Calculated properties

At the rVV10 level, orthorhombic Mo2C (dimolybdenum carbide) (Pbcn) shows a lattice constant a of 4.785 angstrom, a lattice parameter b of 6.106 angstrom and a c of 5.255 angstrom. Measurements on it find a = 4.737, b = 6.032, c = 5.202 Å (powder XRD, on the paper's own axes). According to r2SCAN+U+rVV10, CdCl2-type nickel chloride has a lattice constant a of 3.467 angstrom and a c of 17.231 angstrom. Experiment gives it a = 3.481, c = 17.3 Å (CdCl2 type, 298 K).